{"formula": "germanium monoselenide (GeSe)", "case": "ultrathin sheet", "xc": "HSE06@PBE", "calculated band gap [eV]": 1.67}
{"formula": "W6Mo", "sg": "P-1", "xc": "r2SCAN meta-GGA", "volume [Å³ per atom]": 15.9}
{"formula": "B1 potassium chloride(001) surface", "case": "9.4-Å-thick slab", "xc": "HSE06 hybrid DFT", "electron affinity [eV]": 1.01, "expt.": "KCl (Fm-3m): electron affinity 0.413 eV"}
{"formula": "GaAlSb2", "sg": "P3m1", "xc": "MACE-MPA-0 (machine-learned potential)", "volume [Å³ per atom]": 29.9}
{"formula": "PbSiC2(11-20) surface", "sg": "P3m1", "case": "6.8-Å-thick slab", "xc": "PET-OMat-S+D3(BJ) (machine-learned potential)", "surface energy [J/m²]": 1.33}
{"formula": "GaAl4Sb5(100) surface", "sg": "Imm2", "case": "6.5-Å-thick slab", "xc": "PET-OMat-S (machine-learned potential)", "surface energy [J/m²]": 0.54}
{"formula": "MgGa2P2", "sg": "P63/mmc", "case": "Mg-site Y (Y_Mg), dopant: Y, 12.5%", "xc": "DFT (PBEsol)", "density of states within about 0.4 eV of the Fermi level [states/eV per atom]": 0.100}
{"formula": "Zn2GaAl3O8", "sg": "R-3m", "xc": "SevenNet-0 (machine-learned potential)", "bulk modulus [GPa]": 182}
{"formula": "B2 CoFe(110) surface", "case": "12.1-Å-thick slab", "xc": "DFT-LDA", "remark": "doubtful: it includes the strain energy of another functional's geometry", "surface energy [J/m²]": 2.75}
{"formula": "zinc blende cadmium(II) oxide", "xc": "SevenNet-l3i5 (machine-learned potential)", "volume [Å³ per atom]": 17.1, "expt.": "CdO (Fm-3m): volume 12.94 Å³/atom (diffraction)"}
{"formula": "chromium trichloride (CrCl3)", "case": "ultrathin sheet", "xc": "WC", "largest spin moment on one atom [μB]": 2.625}
{"formula": "Ga3Al2As5(010) surface", "sg": "Cm", "case": "8.1-Å-thick slab", "xc": "DFT (PBEsol)", "electron affinity [eV]": 4.17}